GeHf3O8 [C2/m] by HSE03 => theoretical band gap 3.68 eV
hexagonal Sc-Ni compound ScNi5 [P6/mmm, No. 191], under uniaxial strain of -1.6% in the [0001] direction by GGA-PBE => lattice constant a 4.766 Å, lattice constant c 3.901 Å, density 7.325 g/cm³, mean distance to the nearest neighbour 2.446 Å, shortest distance from Sc to its first shell of neighbours 2.751 Å, longest distance from Sc to its first shell of neighbours 3.079 Å [observed: unstrained ScNi5 (P6/mmm): a = 4.69, c = 3.887 Å (diffraction)]
tetragonal hafnium nickel arsenide HfNi4As2 [P4_2/mnm, No. 136] by GGA-PBE => lattice constant a 7.045 Å, lattice constant c 3.751 Å
tetragonal cobalt [I4/mmm, No. 139] by DFT-LDA => net magnetic moment 1.63 μB per atom [observed: Co (hexagonal, P63/mmc): saturation moment per atom 1.715 μB (near 0 K)]